First-principles data

Task: estimate the DFT (r2SCAN) result for Ta₂Y₃N₅O₂ (space group I4/mmm) (at 15 GPa).
Answer: volume 12.5 Å3/atom

Task: estimate the CHGNet 0.3.0 (machine-learned potential) result for MoSr₃O₆ (space group P2₁/c) (ε_biax = +2% in the (100) plane).
Answer: volume 15.5 Å3/atom

Q: What does DFT (r2SCAN) give for Tl2WBr6 (space group Fm-3m) (-2% biaxial strain in the (111) plane)?
A: The volume is 29.9 Å3/atom.

Q: What does DFT (r2SCAN) give for Zn₃HgSSe₃ (space group Cm)?
A: The volume is 23.4 Å3/atom.

Q: What does DFT (r2SCAN) give for ZnHgCd₄Te₆ (space group P3m1) (+3% strain applied along the [0001] axis)?
A: The volume is 34.7 Å3/atom.

Task: estimate the DFT (PBEsol) result for Zn₄MgSSe₄ (space group R3m) (ε_biax = -1.5% in the (101̄0) plane).
Answer: volume 22.1 Å3/atom

Q: What does DFT (r2SCAN) give for ordered Sn₀.₇₅Ge₀.₂₅Se (space group R3m) (-0.5% strain applied along the [0001] axis)?
A: The volume is 27.1 Å3/atom.

Q: What does rVV10 give for C₆H₂B₂Cl₂Se₄ (space group P1̄)?
A: The volume is 18.7 Å3/atom.

Q: What does MACE-MPA-0+D3(BJ) (machine-learned potential) give for C₆H₁₆O₁₄ (space group P1̄)?
A: The volume is 7.9 Å3/atom.
Measurements on C6H16O14 (P-1) find a volume of 7.50 Å³/atom (295 K, diffraction).

Q: What does PET-OMat-S (machine-learned potential) give for CuDy₂O₄ (space group I4/mmm)?
A: The volume is 12.5 Å3/atom.

Q: What does r2SCAN+rVV10 give for GeSi₂C₃ (space group P3m1)?
A: The volume is 11.7 Å3/atom.

Task: estimate the DFT (PBEsol) result for MgZn3Hg2Te6 (space group C2) (+0.8% biaxial strain in the (001) plane).
Answer: volume 31.1 Å3/atom

Task: estimate the rev-vdW-DF2 result for Sc₂GeCl₂ (space group R3̄m).
Answer: volume 22.1 Å3/atom

Q: What does PET-OMAD-S (machine-learned potential) give for PdO2F (space group C2221) (+3% biaxial strain in the (010) plane)?
A: The volume is 11.9 Å3/atom.

Task: estimate the DFT (PBEsol) result for MoWP₂Sb₂ (space group Cm) (ε_biax = +2.4% in the (001) plane).
Answer: volume 18.1 Å3/atom

Task: estimate the DFT (r2SCAN) result for TiBaS₄ (space group C2/c) (ε_biax = -2% in the (100) plane).
Answer: volume 27.2 Å3/atom

Q: What does CHGNet 0.3.0 (machine-learned potential) give for FeCo4Pd8 (space group C2/m) (at 8 GPa)?
A: The volume is 13.4 Å3/atom.

Q: What does DFT (PBEsol) give for Pt₂La₈Se₂TeS₃ (space group C2/m) (ε_biax = -0.75% in the (100) plane)?
A: The volume is 26.6 Å3/atom.

Q: What does DFT (r2SCAN) give for AuTa₄C₂As (space group P6̄m2) (ε_biax = -0.8% in the (0001) plane)?
A: The volume is 14.4 Å3/atom.

Q: What does r2SCANh give for RuNbLiGe (space group F4̄3m)?
A: The volume is 14.0 Å3/atom.

Q: What does DFT (PBEsol) give for CrNiNa₂F₇ (space group Imma) (ε_biax = -1.5% in the (001) plane)?
A: The volume is 12.0 Å3/atom.
In the lab, unstrained CrNiNa2F7 (Imma) shows a volume of 12.37 Å³/atom (diffraction).

Q: What does r2SCAN+rVV10 give for La2CoLiC (space group P4/mmm)?
A: The volume is 20.9 Å3/atom.

Task: estimate the MACE-MPA-0 (machine-learned potential) result for Ta2TiWCo8 (space group P-4m2).
Answer: volume 12.5 Å3/atom

Q: What does PET-OMat-S (machine-learned potential) give for ordered Zr₀.₅Ti₀.₅N (space group C2/m)?
A: The volume is 11.0 Å3/atom.